With PBE0@PBE, we obtain for orthorhombic ZnCl2 a calculated lowest direct bandgap of 6.414 eV. With HSE06@PBE, we obtain for Janus SnSSe in P3m1, #156 a calculated lowest direct bandgap of 1.987 eV. Calculations on Sc3InN4 in R-3m with PBEsol yield a calculated lowest direct bandgap of 1.598 eV. Calculations on an atomically thin sheet of monoclinic Bi3SbTe6 in Cm, #8 (1 layer) with PBE0@PBE yield a calculated lowest direct bandgap of 2.156 eV. Calculations on the (0001) surface of 4H-Ge in P63/mmc (13.4 Å film, hydrogen-capped) with r²SCAN yield a calculated lowest direct bandgap of 0.560 eV. With PBEsol, we obtain for wurtzite GaN in P63mc a calculated lowest direct bandgap of 1.779 eV. As measured, it has a band gap of 3.5 eV (wurtzite). With PBEsol, we obtain for an atomically thin sheet of monoclinic Bi2Sb2Se3Te3 in Cm, #8 (2 layers) a calculated lowest direct bandgap of 0.407 eV. Calculations on monoclinic ordered In0.75Ga0.25P in Cm, #8 with HSE06@PBE yield a calculated lowest direct bandgap of 1.312 eV. As measured, In0.75Ga0.25P (P63mc) has a band gap of 1.6 eV (nanostructure, 10 K, photoluminescence assigned to band-to-band emission). With LDA, we obtain for an atomically thin sheet of rhombohedral BiSbSTe2 in R3m, #160 (2 layers) a calculated lowest direct bandgap of 0.537 eV. With HSE06@PBE, we obtain for InAgTe2 chalcopyrite(110) surface (9.0 Å film) a calculated lowest direct bandgap of 1.804 eV. In the lab, bulk InAgTe2 (I-42d) shows a smallest direct gap of 1.12 eV (300 K, absorption). With r²SCAN, we obtain for tetragonal CdBaAsF(100) surface in P4/nmm, #129 (6.6 Å film) a calculated lowest direct bandgap of 1.041 eV. Calculations on B1 AlN(110) surface (11.5 Å film) with PBE+D4 yield a calculated lowest direct bandgap of 1.175 eV. As measured, AlN (F-43m) has a smallest direct gap of 5.93 eV (film, spectroscopic ellipsometry).